AlGa2InSb4 (space group C2/m)
functional: LDA
formation enthalpy: 0.05 eV per atom

B1 TlCl
functional: GLLB-SC
electron effective mass: 0.37 m_e
experiment: TlCl (Pm-3m): electron mass = 0.56 m_e (polaron mass, cyclotron resonance)

SnCa2GeSe4 (space group P2/m)
functional: r2SCAN
shortest Ca nearest-neighbour distance: 2.929 Å
distance from Ca to its farthest first-shell neighbor: 3.000 Å

MgScPdIn (space group F-43m)
functional: r2SCAN
atomic volume: 19.1 Å^3/atom

GaIn2Te3 (space group P-3m1)
functional: r2SCAN
electrical resistivity at 300 K: 35.4 μΩ-cm

InCu2Mg3 (space group P4/mmm)
functional: HSE06
atomic volume: 18.1 Å^3/atom

CoTiSb (space group P4/nmm)
functional: r2SCAN
formation enthalpy: -0.36 eV per atom

SrCa3Ni4C4 (space group I-42m)
functional: revTPSS
remark: doubtful: it includes the strain energy of another functional's geometry
formation enthalpy: 0.08 eV per atom

Ga4LuY3 (space group Cm)
functional: HSE06
formation enthalpy: -0.75 eV per atom

NiYB2 (space group Amm2)
functional: HSE06
formation enthalpy: -0.33 eV per atom

Zn5S2Se2Te (space group R3m), -1.5% (10-10) biaxial strain
functional: SG4
computed minimum direct band gap: 0.255 eV

ZnIr2Zr (space group P4/mmm), +0.75% (110) biaxial strain
functional: PBEsol
lowest Γ-point phonon frequency excluding acoustic modes (imaginary reported as negative): 117.5 1/cm

NdLaBa2N2 (space group P4mm)
functional: PBEsol
atomic volume: 31.6 Å^3/atom

Ag2BeSiS4 (space group I-42m)
functional: BEEF-vdW
formation enthalpy: -0.54 eV per atom

SnGe4SSe4 (space group R3m), -3% strain along [0001], no Poisson relaxation
functional: HSE06
computed electronic band gap: 0.54 eV

TiCo7 (space group Fm-3m)
functional: r2SCAN+rVV10
remark: doubtful
density of states within about 0.2 eV of the Fermi energy: 0.522 states/eV per atom
spin polarisation of the electronic states near the Fermi level: -69.05 %
largest atomic spin magnetic moment: 2.025 Bohr magnetons

Mo2WNb (space group P4/mmm)
functional: r2SCAN
elastic tensor component C13: 156.8 GPa
elastic tensor component C33: 466.8 GPa
elastic tensor component C44: 94.38 GPa
Hill-averaged Poisson ratio: 0.307
polycrystalline longitudinal sound velocity: 5.884 km/s
S-wave velocity of the polycrystalline material: 3.106 km/s

Al2Ga2Te3SSe2 (space group P1)
functional: r2SCAN
atomic volume: 28.7 Å^3/atom

Ga6PdNd (space group P4/mmm)
functional: optPBE-vdW
atomic volume: 19.6 Å^3/atom

AgAuK2S2 (space group C2/m)
functional: r2SCAN
atomic volume: 30.8 Å^3/atom

HfCs2I6 (space group Fm-3m)
functional: PET-OMat-S (machine-learned potential)
atomic volume: 48.1 Å^3/atom
experiment: volume = 43.46 Å³/atom (diffraction)

In2ZnY (space group P4/mmm)
functional: PET-OMat-S (machine-learned potential)
formation enthalpy: -0.38 eV per atom

InNaCs2H6 (space group Fm-3m)
functional: r2SCAN
static dielectric constant κ: 9.8

V2AgPd5 (space group I4/mmm), on the lattice of V2NiPd5
functional: r2SCAN
magnetic moment per atom: 0.44 Bohr magnetons per atom

YCd2AsO6 (space group R3)
functional: r2SCAN
D_calc: 6.654 g/cm^3
⟨dNN⟩: 1.957 Å
lattice constant a: 5.476 Å
c-axis length: 13.97 Å
average distance from the As site to its 6 nearest neighbors: 1.849 Å

Cu2InGaTe4 (space group I-42m), +1.5% biaxial strain in the (001) plane, other dimensions held
functional: r2SCAN
strain energy: 4.451 meV per atom
mean in-plane stress σ∥ (positive = tensile): 1.595 GPa

HgBeS2 (space group P-4m2)
functional: rMGGAC
hole eff. mass (directional harmonic avg.): 0.436 m_e

Sc4Ba3O9 (space group R-3)
functional: MACE-MPA-0 (machine-learned potential)
remark: without LO-TO splitting
maximum zone-center phonon frequency (no LO-TO splitting): 686 1/cm

ZrSiC2 (space group P63mc)
functional: r2SCAN
incompressibility: 165 GPa

PdNa2C2 (space group P-3m1), ε_[0001] = -3.6%, uniaxial
functional: PBEsol
atomic volume: 17.6 Å^3/atom

Al5InN6 (space group R3)
functional: r2SCAN
incompressibility: 198 GPa

NiLaSr2 (space group P4mm)
functional: r2SCAN
electrical resistivity at 300 K: 83.0 μΩ-cm